Simulation summary

compound	symmetry	case	functional	result	lab value
TiCu	R-3m	-	PBE	density of states within about 0.2 eV of the Fermi energy 1.102 states/eV per atom	-
zinc-blende GaAs	F-43m	+2% uniaxial strain along [111]	bond-order (force field)	E_strained − E_unstrained 3.328 meV per atom; uniaxial tensile stress (negative in compression) 2.358 GPa	-
cubic MgZnSc4O8	#216	+2.4% uniaxial strain along [001], other dimensions held	SevenNet-l3i5 (machine-learned potential)	E_strained − E_unstrained 4.514 meV per atom; uniaxial tensile stress (negative in compression) 4.875 GPa	-
27R-SiC	-	+0.75% uniaxial strain along [1-100]	PBE	average volume per atom 10.6 A^3/atom	unstrained SiC (27-layer polytype, R3m): volume = 10.34 Å³/atom (diffraction)